DFT results

Calculations on the neutral Vac_O defect in VNaTeO₆ [No. 46] (oxygen chemical potential at its upper limit) with r²SCAN+U yield a defect formation enthalpy ΔH_f of 2.09 eV.
Calculations on La2Os2I [P-6m2] with r2SCAN yield a calculated density of 8.92 g/cc, a crystal binding energy relative to isolated atoms of 5.78 eV/atom and a total density of states (TDOS) at E_F of 1.19 per eV per atom.
With r²SCAN+rVV10, we obtain for BaAuSb [P63/mmc] a minimum anti-site pair energy of 1.60 eV.
Calculations on Al₅AgS₈ [No. 216] with r²SCAN+rVV10 yield a calculated density of 3.23 g/cc, a decomposition energy ΔE_d (compound minus competing phases) of 20 meV per atom and a crystal binding energy relative to isolated atoms of 4.46 eV/atom. When Ag0.5Al2.5S4 (alloy, spinel, Fd-3m) is measured, the density is 3.26 g/cm³ (X-ray density).
Calculations on Al₃Ru [No. 136] with r2SCAN yield a cell volume per atom of 17.3 Å³/atom.
With band alignment in G0W0 (on r²SCAN's bands), we obtain for the (110) surface of ZnInIO6 [P42nm] a G0W0 ionization potential of 9.84 eV and a G0W0 electron affinity of the most stable surface of 7.02 eV.
With PBEsol, we obtain for structure no. 480235 of silicon in the −1 charge state, with addition of 1 boron and 1 tin and removal of 3 silicon atom(s) a total energy change from the initial state of -0.79 eV.
With HSE06+D3, we obtain for boron nitride [No. 194] a cell volume per atom of 9.5 Å³/atom. As measured, it has a volume of 9.04 Å³/atom (diffraction).